With r2SCAN, we obtain for the (01-12) surface of Sc5Zr3N8 in R-3m a specific surface energy of 1.5 J/m2.
With r²SCAN+rVV10, we obtain for HgIn₂S₄ thiospinel a mean atomic volume of 23 Å3/atom. Measurements on HgIn2S4 (Fd-3m) find a volume of 22.57 Å³/atom (diffraction).
Calculations on C2 Hf1 Nb2 in Immm with the Boltzmann equation for a metal (on r²SCAN's electron-phonon coupling, with PBEsol's spin-orbit correction) yield an electron λ_mfp (300 K, r2SCAN, any SOC correction applied) of 10.3 nm, a resistivity due to phonon scattering at 300 K, calculated with the r2SCAN functional and any correction for spin-orbit interaction of 18.21 μΩ cm, a line resistivity at 8 nm linewidth and 300 K (square cross-section, r2SCAN with any spin-orbit coupling correction) of 21.2 μΩ cm, an electron transport relaxation time τ_tr at 300 K (Drude model, r2SCAN, incl. any SOC correction) of 16.4 fs, a resistivity anisotropy ρ_max/ρ_min of 4.45 and a ρ_ph(300 K) along the most conductive axis of 12.03 μΩ cm.
Calculations on Cd1 Tl1 Y1 in P6̄2m (ISPIN = 1) with r2SCAN yield a G-modulus of 40.8 GPa and a Young's modulus of 102 GPa.
Calculations on Ga1 Hf4 N2 in P6₃/mmc with r2SCAN yield a G-modulus of 111 GPa and a Young's modulus of 277 GPa.
Calculations on Hf4AlC2 in P63/mmc with r²SCAN+rVV10 yield a ΔE_f of -0.8 eV/atom.
With r²SCAN+rVV10, we obtain for the (331) surface of Zr2RhCu in Fm-3m an electron work function of 3.6 eV.
Calculations on CaMnSnO4 in Pmc21 with HSE06 yield a magnetic moment of 0.0 Bohr magnetons per atom.
With r2SCAN, we obtain for Mo2 O7 Zn1 in P2₁ an ε_s of 7.
Calculations on K3CaHP2O8 in C2/m with HSE06+D3 yield a computed bandgap of 7.1 eV.
Calculations on NaCdSbS3 in C2/c with Boltzmann equation in r²SCAN yield a fractional contribution of intermode tunnelling to κ_ph at T = 300 K from the phonon Boltzmann equation in r2SCAN of 21.37 %, a ratio of maximum to minimum directional lattice thermal conductivity at 300 K from the Boltzmann transport equation with the r2SCAN functional of 1.49, a smallest eigenvalue of the κ_L tensor at 300 K (r2SCAN-BTE) of 0.77 W m-1 K-1, a mean relative phonon linewidth at 300 K (BTE, r2SCAN) of 4.64 % and an avg. lattice thermal conductivity (LTC) at 300 K with the r2SCAN meta-GGA of 0.965 W m-1 K-1.
Calculations on Mg1 Ni4 O8 in R3̄m (temperature: 300, mass of: Mg, mass: 184.0) with Boltzmann equation in r²SCAN+U, with Mg's mass set to 184 (remark: without scattering by spins) yield an orientation-averaged phonon thermal conductivity at 300 K from the Boltzmann transport equation using r²SCAN+U and a modified mass for one element of 19.54 W m-1 K-1, a maximum directional κ_lat at T = 300 K from the phonon BTE with r²SCAN+U force constants and an artificial mass for one element of 25.25 W m-1 K-1, a smallest principal value of the lattice thermal conductivity tensor at 300 K from the Boltzmann transport equation with r²SCAN+U and a modified mass for one element of 8.11 W m-1 K-1, a max/min anisotropy of κ_lat at 300 K from the r2SCAN+U phonon BTE with mass substitution on one element of 3.11, an average κ_L without isotope scattering at 300 K (r2SCAN+U BTE, one element's mass changed) of 20.81 W m-1 K-1 and an a-axis phonon thermal conductivity κ_ph at T = 300 K (Boltzmann transport, r2SCAN with Hubbard U, one element's mass artificially changed) of 25.25 W m-1 K-1.